Computed values

CuAgBiF<sub>8</sub> (Cm, no. 8), -0.75% axial strain in the [100] direction / HSE06 hybrid DFT / calculated bandgap 1.50 eV
MnRu2PtNi4 (P4/mmm) / r2SCAN meta-GGA / electronic density of states near the Fermi level (within about 0.2 eV) 0.919 states/eV per atom / spin polarisation near the Fermi level -26.04 % / max. atomic spin moment m<sub>s</sub> 3.672 μ_B
LaCdPS (R-3m) / BEEF-vdW / effective mass of electrons 0.19 m0
LaPd<sub>3</sub>B (Pm-3m, no. 221) / PBEsol+U / calculated bandgap 0.00 eV
zinc aluminum selenide (R-3m, no. 166) / MACE-MPA-0+D3(BJ) (machine-learned potential) / cell volume per atom 23.2 Å³/atom; vs measured: ZnAl2Se4 (I-4): volume = 23.58 Å³/atom (diffraction)
CsGeBiCl<sub>6</sub> (P312, no. 149), constrained to the CsGeBiBr<sub>6</sub> lattice / HISS / calculated bandgap 4.26 eV
MgSn<sub>3</sub> (Pm-3m, no. 221) / r2SCAN meta-GGA / lowest Γ-point phonon frequency excluding acoustic modes (imaginary reported as negative) 13.25 cm^-1
YRu3AlSn (P63/mmc), +2.4% biaxial strain in the (0001) plane / r2SCAN meta-GGA / unit-cell edge length a 5.716 Å / c 7.939 Å / crystallographic density D<sub>x</sub> 7.950 g/cm3 / avg. NN distance r<sub>NN</sub> 2.701 Å / shortest bond length from Y to its first coordination sphere 3.300 Å / longest Y–neighbour distance in the first coordination sphere 3.480 Å
Nb4Ni3 (P6/mmm), on the lattice of Nb4Au3 / HSE06 hybrid DFT / compression modulus 74 GPa
TiNbMo2O6 (R3) / r2SCAN meta-GGA (remark: doubtful) / spin polarisation near the Fermi level -89.86 %
Mn2C (Pnnm) / GGA-PBEsol / cell volume per atom 9.3 Å³/atom
Mn<sub>2</sub>IrAl<sub>2</sub>B<sub>2</sub> (Cmmm, no. 65), constrained to the Mn<sub>2</sub>CoAl<sub>2</sub>B<sub>2</sub> lattice / GGA-PBEsol / total magnetic moment per atom 0.10 μB per atom
KNaSrCaBr<sub>6</sub> (R3, no. 146) / GGA-PBEsol / formation energy per atom -2.04 eV per atom
C<sub>5</sub>H<sub>5</sub>NTe<sub>3</sub> (P-1, no. 2) / HISS / calculated bandgap 0.80 eV
MnHg<sub>3</sub>Se<sub>4</sub> (P-43m, no. 215), biaxial ε<sub>∥</sub> = +0.5%, (111) plane / HSE06 hybrid DFT / max. atomic spin moment m<sub>s</sub> 4.444 μ_B
ZrTi<sub>2</sub>VC<sub>4</sub> (C2/m, no. 12) / GGA-PBEsol / calculated bandgap 0.00 eV
lanthanum tantalate (Cmc2<sub>1</sub>, no. 36), shear strain of +1.5% between the [001] and [100] directions / GGA-PBEsol / calculated bandgap 3.31 eV
FeRh2Ge (I4/mmm), spins parallel / GGA-PBEsol / total magnetic moment per atom 0.92 μB per atom; vs measured: FeRh2Ge (phase not stated): saturation moment per atom = 0.547 μB (77 K, in 3 kOe)
NbRuCoGa (F-43m, no. 216) / r2SCAN meta-GGA / electronic density of states near the Fermi level (within about 0.2 eV) 0.384 states/eV per atom / average band velocity magnitude at E<sub>F</sub> 3.435 10⁵ m/s / spin polarisation near the Fermi level 96.76 % / G<sub>H</sub> 77.84 GPa / E<sub>VRH</sub> 208.6 GPa / second-order elastic constant C<sub>11</sub> 277.0 GPa
Zr<sub>5</sub>GaGe<sub>2</sub> (I4/mcm, no. 140) / r2SCAN meta-GGA / formation energy per atom -0.75 eV per atom
Co<sub>2</sub>WSi<sub>2</sub> (I4/mmm, no. 139) / GGA-PBEsol / unit-cell edge length a 3.518 Å / c 9.831 Å / crystallographic density D<sub>x</sub> 9.768 g/cm3 / avg. NN distance r<sub>NN</sub> 2.303 Å
Hf<sub>2</sub>TiPd<sub>4</sub>Bi<sub>4</sub> (Pm, no. 6) / r2SCAN meta-GGA / average distance from the Bi site to the atoms in its nearest-neighbour shell 3.046 Å
Y<sub>4</sub>Ag<sub>2</sub>InGa (R-3m, no. 166) / r2SCAN meta-GGA / electronic density of states near the Fermi level (within about 0.2 eV) 0.629 states/eV per atom
Cr<sub>2</sub>Rh<sub>3</sub> (I4/mmm, no. 139) / TPSS / electronic density of states near the Fermi level (within about 0.2 eV) 0.980 states/eV per atom
ZrTaCoSi<sub>2</sub> (I-4m2, no. 119) / GGA-PBEsol / formation energy per atom -0.49 eV per atom
Cr<sub>2</sub>As (Fm-3m, no. 225) / PET-OMat-S (machine-learned potential) (remark: not the ground state) / compression modulus 118 GPa
Cu<sub>2</sub>CaGeTe<sub>4</sub> (Fmm2, no. 42) / HSE06 hybrid DFT / calculated bandgap 1.26 eV
Au<sub>2</sub>Pb<sub>3</sub> (P6<sub>3</sub>/mmc, no. 194) / HSE06 hybrid DFT / electronic density of states near the Fermi level (within about 0.2 eV) 0.439 states/eV per atom
BaTa<sub>3</sub>O<sub>8</sub> (P2<sub>1</sub>/m, no. 11) / GGA-PBEsol / electronic density of states near the Fermi level (within about 0.4 eV) 0.251 states/eV per atom
K<sub>2</sub>NaNF<sub>6</sub> (Fm-3m, no. 225) / AK13 / relative permittivity ε<sub>r</sub> (electronic contribution, averaged over directions) 2.360 / mean long-wavelength refractive index 1.536 / double refraction (n<sub>e</sub> − n<sub>o</sub>) 0.000
krypton (Fm-3m, no. 225), under 8 GPa / PET-OMat-S+D3(BJ) (machine-learned potential) / cell volume per atom 30.0 Å³/atom
Ta<sub>2</sub>SiSeTe (P3m1, no. 156), +2% axial strain in the [1-100] direction / rev-vdW-DF2 / cell volume per atom 21.9 Å³/atom